Simulation summary

formula & space group & system & functional & remark & result & experimental value \\
\hline
GaFeNiO4 & Imma & - & r²SCAN & - & largest local magnetic moment (spin contribution) 3.990 μB & - \\
wolframite WNiO4 & - & +3% uniaxial strain along [100] & LDA+U & not the ground state & largest local magnetic moment (spin contribution) 1.779 μB & WNiO4 (P2/c): ordered moment 2.25 μB (for Ni, by neutron diffraction, on a single crystal) \\
IrNa4O4 & I4/m & -3.6% uniaxial strain along [110] & PW91 & - & largest local magnetic moment (spin contribution) 1.399 μB & - \\
NiNaO2 & P21/c & +2% biaxial strain in the (001) plane & PBEsol & - & largest local magnetic moment (spin contribution) 0.703 μB; energy difference ΔE with respect to the unstrained lattice 4.433 meV/atom; half-trace of the in-plane stress tensor (compression negative) 3.878 GPa & unstrained NiNaO2 (monoclinic Jahn-Teller distorted layered structure, C2/m): ordered moment 1 μB (powder, for Ni, neutron diffraction) \\
NiCs2O2 & I4/mmm & - & LAK & - & largest local magnetic moment (spin contribution) 1.310 μB & - \\
CrAuF4 & P21/m & - & r²SCAN & - & largest local magnetic moment (spin contribution) 2.960 μB & - \\
HfCo2BaO6 & R-3c & - & PBE+U & - & largest local magnetic moment (spin contribution) 2.960 μB & - \\
CoMgO2 & P3m1 & - & r²SCAN & not the ground state & largest local magnetic moment (spin contribution) 2.631 μB & - \\
Al6CoY2Si4 & R-3m & - & PBE & - & largest local magnetic moment (spin contribution) 0.000 μB & - \\
NiPd & Pmmn & spins alternating (010) planes & LDA & - & largest local magnetic moment (spin contribution) 0.000 μB; ΔE relative to the ferromagnetic (FM) start 50.55 meV per Ni atom & - \\
FeMnO3 & R3c & - & PBEsol & - & largest local magnetic moment (spin contribution) 3.729 μB & - \\
VAgBaF6 & P-31c & - & r²SCAN & - & largest local magnetic moment (spin contribution) 1.850 μB & - \\